Computed values

## C15 ScAl2 (Fd-3m)
rSCAN results
remark: doubtful: it includes the strain energy of another functional's geometry
heat of formation: -0.56 eV per atom
measured: formation enthalpy = -141.6 kJ/mol (reaction calorimetry)

## Ga3 Sb1 Se1 Te5 (Cm, monoclinic)
DFT (PBE) results
heat of formation: -0.19 eV per atom

## As1 Cd2 H1 (P4/mmm, tetragonal)
PET-OMAD-S (machine-learned potential) results
heat of formation: 0.17 eV per atom

## Fe3Ni3Se8 (C2/m)
MACE-MPA-0 (machine-learned potential) results
heat of formation: -0.25 eV per atom

## In1 Sb3 Se6, freestanding sheet
PBEsol+D3(BJ) results
remark: doubtful: it includes the strain energy of another functional's geometry
heat of formation: -0.20 eV per atom

## Ba2 Ca2 Hg1 O8 Pd3 (P4/mmm, tetragonal)
DFT-LDA results
remark: doubtful: it includes the strain energy of another functional's geometry
heat of formation: -1.87 eV per atom

## Ge2 Pb1 S5 Si1 (Cm, monoclinic)
DFT (PBE) results
heat of formation: -0.26 eV per atom

## In1 N4 Sc2 Y1 (Pmm2, orthorhombic)
rSCAN results
heat of formation: -1.55 eV per atom

## SrSnZr2O6 (P4/mmm)
DFT (PBE) results
heat of formation: -2.81 eV per atom

## Cd1 O4 Zn3 (Cm, monoclinic)
rSCAN results
remark: doubtful: it includes the strain energy of another functional's geometry
heat of formation: -1.52 eV per atom

## Re1 S1 Te1 (R3m, rhombohedral)
optB88-vdW results
heat of formation: -0.07 eV per atom

## Ca1 S2 Sr1 (R-3m, rhombohedral)
MACE-MPA-0 (machine-learned potential) results
heat of formation: -2.15 eV per atom

## Ca1 Cd2 Hf1 Sn4 (P4/mmm, tetragonal)
rev-vdW-DF2 results
heat of formation: -0.18 eV per atom

## Au4 Ni3 (Cm, monoclinic), spins ferromagnetic
DFT-LDA results
remark: doubtful: it includes the strain energy of another functional's geometry
heat of formation: 0.11 eV per atom

## BaCaZr2O6 (Fm-3m)
SevenNet-0 (machine-learned potential) results
heat of formation: -3.18 eV per atom

## NbP (P63/mmc)
DFT (PBE) results
remark: doubtful: it includes the strain energy of another functional's geometry
heat of formation: -0.80 eV per atom

## C1 Hf1 Mo1 (P31m, trigonal)
DFT (PBEsol) results
heat of formation: -0.51 eV per atom

## La2 Lu1 O6 Y1 (Cm, monoclinic)
DFT (PBE) results
heat of formation: -3.48 eV per atom

## SrPbO3 (Imma)
SevenNet-0 (machine-learned potential) results
heat of formation: -1.76 eV per atom
measured: SrPbO3 (Pnma): formation enthalpy = -949.4 kJ/mol (powder, 298.15 K, isoperibol solution calorimetry in 6M HCl)

## B8 Fe1 Mn1 (P2/m, monoclinic)
DFT (PBE) results
heat of formation: -0.24 eV per atom

## Bi2 I2 Sb1 Ta1 (P-6m2, hexagonal)
LAK results
remark: doubtful: it includes the strain energy of another functional's geometry
heat of formation: 0.42 eV per atom

## Nb5MoN6 (P-6m2)
PET-OMat-S (machine-learned potential) results
heat of formation: -1.01 eV per atom

## Al3 Sn3 Zr10 (P-62m, hexagonal)
DFT (PBEsol) results
remark: doubtful: it includes the strain energy of another functional's geometry
heat of formation: -0.51 eV per atom

## Mg1 S6 Zn5 (Cm, monoclinic)
DFT (PBE) results
heat of formation: -0.90 eV per atom